DFT results

Ge2SSe [P21/m], sheet, 1 layer by rev-vdW-DF2 → ionization potential 4.79 eV [experiment: Ge2SSe (alloy, Pnma): ionisation energy 5.6 eV (XPS)]
monoclinic CoGeRuSi [P2₁], (100) face, 9.2 Å film by PBEsol (remark: doubtful) → work function 4.37 eV
rhombohedral zirconium vanadium tungsten carbide ZrVWC₂ [R3m] by SevenNet-l3i5 (machine-learned potential) → elastic constant C44 107.5 GPa, Poisson's ratio (Hill average) 0.312, longitudinal speed of sound in a polycrystal 6.093 km/s, transverse speed of sound in a polycrystal 3.185 km/s, elastic Debye temperature 457.3 K
BaSi6N8O [Imm2], neutral Si vacancy (next to 4 N), 32-atom cell, from the pure elements by PBEsol → formation energy 11.76 eV
rock-salt ClCs, (001) face, 6.9 Å film by PBEsol → surface energy 0.09 J/m2
rhombohedral GaLaO₃ [R-3c], (11-20) face, 11.1 Å film by revPBE+D3(BJ) (remark: doubtful: it includes the strain energy of another functional's geometry) → surface energy 1.62 J/m2
hexagonal BN [P-6m2], ultrathin sheet, 2 layers by rev-vdW-DF2 (remark: doubtful) → ionization potential 6.04 eV
GeSiN2O [Cm], neutral O vacancy (next to 2 Ge), 30-atom cell, from the pure elements by LDA (remark: doubtful: it includes the strain energy of another functional's geometry) → formation energy 3.80 eV
orthorhombic Al₂NP [C222], under +0.8% of biaxial strain in the (110) plane (on the ordered crystal's own axes) by PBE (remark: doubtful) → density of states within about 0.4 eV of the Fermi level 0.076 states/eV per atom
rutile O₂Ru, substitutional Ir on the Ru site, 1 in 8 by SevenNet-0 (machine-learned potential) → substitution energy 0.61 eV
tetragonal CGeSi₂ [P-4m2] by TPSS → density of states within about 0.4 eV of the Fermi level 0.104 states/eV per atom
rhombohedral B₂NP [R3m], (11-20) face, 8.7 Å film by revPBE (remark: doubtful: it includes the strain energy of another functional's geometry) → surface energy 0.21 J/m2
Ga4As3Sb [Cm] by SevenNet-l3i5 (machine-learned potential) → formation energy -0.26 eV/atom
trigonal indium gallium aluminum nitride In₂GaAlN₄ [P3m1], (11-20) face, 5.1 Å film by PBE → ionization potential 5.17 eV
monoclinic hafnium titanium nitride HfTi₃N₄ [C2/m], (010) face, 6.1 Å film by r2SCAN → density of states within about 0.2 eV of the Fermi level 0.481 states/eV per atom
Na2ThF6 [P-62m], neutral O interstitial, 27-atom cell, from the pure elements by PBEsol → formation energy 2.42 eV
orthorhombic intermetallic ZrNb₂ [Fmmm] by PW91 → density of states at the Fermi level 1.595 states/eV per atom, mean Fermi velocity 3.994 10⁵ m/s
1T-S₂Ta, ultrathin sheet, 1 layer by PBE+D3(BJ) → cleavage energy 0.58 J/m2
Hf2GeSiO8 [I-4], neutral Hf vacancy (site 1 of 2), 24-atom cell, from the pure elements by PET-OMat-S (machine-learned potential) → formation energy 16.38 eV
BrGaS, substitutional As on the S site in a sheet, 12.5% As by HSE06 → work function 6.22 eV
cinnabar-type CdTe, (10-10) face, 5.3 Å film by PBE → mean distance to the nearest neighbour 2.841 Å, distance between the film's outermost nuclei 3.529 Å, shortest distance between two atoms 2.835 Å
Al₄In₂S₂Se₃Te, ultrathin sheet by LDA (remark: doubtful: it includes the strain energy of another functional's geometry) → energy of mixing from In6TeSe3S2 and Al6TeSe3S2 as such sheets -16.94 meV/atom
orthorhombic tantalum vanadium silicide Ta₂VSi₆ [C222], (001) face, 13.0 Å film by PBE → surface energy 2.31 J/m2
orthorhombic magnesium cadmium mercury telluride MgCdHgTe₃ [Imm2] by LDA → hole mass (harmonic mean over directions) 0.144 m_e